DFT results

BiNaRbKF6 [F-43m, no. 216], on the lattice of KRbNaInF6 / HSE (remark: without LO-TO splitting) / top zone-centre optical mode 544 1/cm
iron disilicide (FeSi2) [P4/mmm, no. 123], -0.8% biaxial strain in the (001) plane / HISS (remark: without LO-TO splitting) / top zone-centre optical mode 603 1/cm
PbSnIn2 [I-4m2, no. 119], -1% uniaxial strain along [010] / GGA-PBEsol (remark: without LO-TO splitting) / top zone-centre optical mode 105 1/cm
BaMgTl2Cl6 [R-3], on the lattice of SrMgTl2Cl6 / GGA-PBEsol (remark: without LO-TO splitting) / top zone-centre optical mode 296 1/cm
ZrSHCl [R3m, no. 160], +1.2% uniaxial strain along [1-100] / PET-OMat-S+D3(BJ) (machine-learned potential) (remark: without LO-TO splitting) / top zone-centre optical mode 1349 1/cm
MgAg2GeSe2Te2 [C2, no. 5] / SevenNet-0 (machine-learned potential) (remark: without LO-TO splitting) / top zone-centre optical mode 245 1/cm
CdIn2S4 [I4/m] / HSE (remark: without LO-TO splitting) / top zone-centre optical mode 344 1/cm; vs measured: CdIn2S4 (spinel, Fd-3m): highest zone-centre phonon = 366 cm⁻¹ (300 K, A1g, Raman)
ordered Cd0.5Zn0.5O [Pmn21, no. 31] / GGA-PBEsol (remark: without LO-TO splitting) / top zone-centre optical mode 525 1/cm
Si2S3 [R-3m, no. 166] / rev-vdW-DF2 (remark: without LO-TO splitting) / top zone-centre optical mode 485 1/cm
lutetium orthovanadate (LuVO4) [Cmcm, no. 63] / GGA-PBEsol (remark: without LO-TO splitting) / top zone-centre optical mode 935 1/cm; vs measured: LuVO4 (I41/amd): highest zone-centre phonon = 900 cm⁻¹ (single crystal, polarized micro-Raman spectroscopy)
Hg3MgSe3Te [Pmm2, no. 25] / PET-OMAD-S (machine-learned potential) (remark: without LO-TO splitting) / top zone-centre optical mode 272 1/cm
NbPt [Pmma], -0.8% uniaxial strain along [001] / r²SCAN (remark: without LO-TO splitting) / top zone-centre optical mode 213 1/cm
InAsSSe3 [P1, no. 1] / optB88-vdW (remark: without LO-TO splitting) / top zone-centre optical mode 349 1/cm
ordered InAs0.5Sb0.5 [Pmn21, no. 31] / r²SCAN (remark: without LO-TO splitting) / top zone-centre optical mode 212 1/cm
VInO3 [R-3] / GGA-PBEsol (remark: doubtful: differences from other cells or methods may come from unequal k-meshes, smearings or other settings; without LO-TO splitting) / top zone-centre optical mode 535 1/cm
Mn3HgSTe3 [Amm2, no. 38] / MACE-MPA-0 (machine-learned potential) (remark: not the ground state; without LO-TO splitting) / top zone-centre optical mode 274 1/cm